Calculated properties

1. orthorhombic Co2P, uniaxial strain ε = -2.25% along [001]: SevenNet-0 (machine-learned potential) cell volume per atom 10.6 Å³ per atom; vs experiment: unstrained Co2P (Pnma): volume 10.92 Å³/atom (diffraction)
2. vaterite CaCO3 (Ama2 model): PBE d_max from Ca to its first coordination shell 2.443 Å
3. SnSi2O6 [C222], +1.6% (001) biaxial strain: HSE06@PBE computed lowest direct bandgap 5.155 eV
4. CdCaS2O8 [Amm2], uniaxial strain ε = +1.2% along [100]: PBEsol unit-cell edge length a 7.012 Å, lattice parameter b 6.900 Å, c-axis lattice parameter 6.186 Å, density ρ 3.824 g/cm^3, mean distance to the closest neighbouring atom 1.628 Å, shortest O–X distance (X in the first shell) 1.482 Å
5. TaFePb2O6 [Fm-3m]: r2SCAN computed band gap on the k-point mesh, which may exceed the true gap (0 if below 0.1 eV) 2.04 eV
6. BaSrTi2O6 [R3m], -1.6% biaxial strain in the (0001) plane: PBE ε_zz (z normal to the (0001) plane) 0.614 %
7. CaPtO3 [Cmcm]: PBEsol computed band gap 1.22 eV
8. NiAs2O6 [P-31m], +1% biaxial strain in the (0001) plane: MACE-MPA-0 (machine-learned potential) strain energy 2.809 meV atom⁻¹, ⟨σ_∥⟩ (tension positive) 4.310 GPa
9. LuTaO4 [I-4m2]: PBE bulk modulus 168 GPa
10. cubic SrSnO3 [Pm-3m]: PBE E_form -2.18 eV atom⁻¹
11. AuAsF4 [Cmmm]: PET-MAD-S 1.6+D3(BJ) (machine-learned potential) (remark: without LO-TO splitting) highest-frequency Γ mode without LO–TO splitting 446 cm-1
12. HfSSe, sheet, +3.2% uniaxial strain along a shortest lattice vector: MACE-MPA-0 (machine-learned potential) (remark: without LO-TO splitting) highest-frequency Γ mode without LO–TO splitting 283 cm-1